First-principles data

r2SCAN meta-GGA predicts that Co2La2LiMgSi4 (space group C222) has a ρ of 4.904 g/cm^3, a nearest-neighbor distance averaged over all atoms of 2.615 Å, a unit-cell parameter a of 5.928 Å, a lattice constant b of 10.39 Å, a unit-cell edge length c of 5.927 Å and a mean Co-site bond distance (CN = 4) of 2.504 Å.
r2SCAN meta-GGA gives calcium zinc oxysulfide (space group Cmc2_1) a ρ of 3.675 g/cm^3, a nearest-neighbor distance averaged over all atoms of 2.111 Å, a unit-cell parameter a of 3.758 Å, a lattice constant b of 6.503 Å, a unit-cell edge length c of 11.36 Å and an average first-shell bond length around the Zn site of 1.903 Å. In the lab, CaZnOS (hexagonal, P63mc) shows a density of 3.66 g/cm³ (calculated from lattice parameters).
r2SCAN meta-GGA predicts that AlB4NP4 (space group R3m) (under 20 GPa pressure) has a ρ of 3.281 g/cm^3, a nearest-neighbor distance averaged over all atoms of 1.837 Å, a d_min(P–first shell) of 1.853 Å, a first-shell P bond distance (max.) of 1.902 Å and a relative change in volume ΔV/V0 of -12.16 %.
HSE06 hybrid DFT predicts that SeSnTe (space group I2_12_12_1) has a ρ of 4.850 g/cm^3, a nearest-neighbor distance averaged over all atoms of 2.618 Å, a unit-cell parameter a of 6.247 Å, a lattice constant b of 6.590 Å and a mean Sn-site bond distance (CN = 4) of 2.651 Å.
DFT (PBEsol) gives In3Mg2Sc (space group Cmmm) a ρ of 5.608 g/cm^3, a nearest-neighbor distance averaged over all atoms of 3.095 Å, a unit-cell parameter a of 4.455 Å, a lattice constant b of 13.55 Å, a unit-cell edge length c of 4.297 Å and a mean Sc-site bond distance (CN = 12) of 3.131 Å.
r2SCAN meta-GGA predicts that La3Au2 (space group P4/mbm) has a ρ of 9.200 g/cm^3, a nearest-neighbor distance averaged over all atoms of 3.194 Å, a unit-cell parameter a of 8.518 Å, a unit-cell edge length c of 4.034 Å and a smallest separation between any gold atom and another atom of 3.097 Å. In the lab, it shows a = 8.431, c = 4.062 Å (single crystal, 295 K, single-crystal X-ray diffraction).
r2SCAN meta-GGA gives Ba3Cu4La (space group P4/mmm) a ρ of 5.794 g/cm^3, a nearest-neighbor distance averaged over all atoms of 3.153 Å, a unit-cell parameter a of 3.862 Å, a unit-cell edge length c of 15.47 Å and an average first-shell bond length around the Cu site of 3.216 Å.
r2SCAN meta-GGA gives LiO2Ta (space group P3m1) (P3m1-ordered, unlike-pair fraction 38%) a ρ of 9.154 g/cm^3, a nearest-neighbor distance averaged over all atoms of 2.068 Å, a unit-cell parameter a of 2.888 Å and a unit-cell edge length c of 22.09 Å.
r2SCAN meta-GGA gives C3Ge4PbSi6 (space group Imm2) a ρ of 4.668 g/cm^3, a nearest-neighbor distance averaged over all atoms of 2.142 Å, a unit-cell parameter a of 3.289 Å, a lattice constant b of 3.548 Å, a unit-cell edge length c of 42.81 Å and a mean Pb-site bond distance (CN = 2) of 2.432 Å.
HSE06 hybrid DFT gives cubic perovskite F3NiTl (space group Pm-3m) (+1% isotropic strain within the (110) plane) a ρ of 7.527 g/cm^3, a nearest-neighbor distance averaged over all atoms of 2.230 Å, a d_min(Ni–first shell) of 2.061 Å, a first-shell Ni bond distance (max.) of 2.079 Å and an out-of-plane strain ε⊥ for the (110) orientation of -0.837 %.
DFT (PBEsol) predicts that CMn2Si2Ti2 (space group I4/mmm) has a ρ of 5.256 g/cm^3, a nearest-neighbor distance averaged over all atoms of 2.110 Å, a unit-cell parameter a of 3.689 Å, a unit-cell edge length c of 12.71 Å and an average first-shell bond length around the Ti site of 2.160 Å.
r2SCAN meta-GGA gives CoV2 (space group I4/mcm) a ρ of 7.182 g/cm^3, a nearest-neighbor distance averaged over all atoms of 2.401 Å, a unit-cell parameter a of 5.625 Å, a unit-cell edge length c of 4.700 Å and a mean V-site bond distance (CN = 15) of 2.768 Å.
HSE06 hybrid DFT predicts that Pb3Cd2S5 (space group I4/mmm) has a ρ of 6.885 g/cm^3, a nearest-neighbor distance averaged over all atoms of 2.710 Å, a unit-cell parameter a of 4.140 Å, a unit-cell edge length c of 28.33 Å and a mean Cd-site bond distance (CN = 6) of 2.825 Å.
r2SCAN meta-GGA gives AuLa2Li5Y4 (space group I4/mmm) a ρ of 4.572 g/cm^3, a nearest-neighbor distance averaged over all atoms of 3.205 Å, a unit-cell parameter a of 5.168 Å, a unit-cell edge length c of 23.52 Å and a mean Au-site bond distance (CN = 8) of 3.123 Å.
r2SCAN meta-GGA gives AsGeLa4Se2 (space group Imma) (Imma-ordered, unlike-pair fraction 46%) a ρ of 6.038 g/cm^3, a nearest-neighbor distance averaged over all atoms of 3.066 Å, a unit-cell parameter a of 8.746 Å, a lattice constant b of 8.754 Å and a unit-cell edge length c of 12.37 Å.
r2SCAN meta-GGA gives BPd3Sr (space group Imma) a ρ of 7.601 g/cm^3, a nearest-neighbor distance averaged over all atoms of 2.389 Å, a unit-cell parameter a of 5.455 Å, a lattice constant b of 7.322 Å, a unit-cell edge length c of 9.140 Å and a mean Pd-site bond distance (CN = 2) of 2.194 Å.